First-principles data

SrRu2Si2 (I4/mmm) was studied in PET-OMat-S (machine-learned potential), where its V/N equals 18.5 Å^3/atom. Measurements on TiB (Pnma) find a volume of 10.67 Å³/atom (diffraction). Within PET-OMAD-S (machine-learned potential), titanium monoboride (Cmcm) is found to have a V/N of 10.4 Å^3/atom. Nb2Os (P-3m1) was studied in GGA-PBEsol, where its V/N equals 16.1 Å^3/atom. Al4GaNPAs3 (Cm) was studied in HSE, where its V/N equals 19.5 Å^3/atom.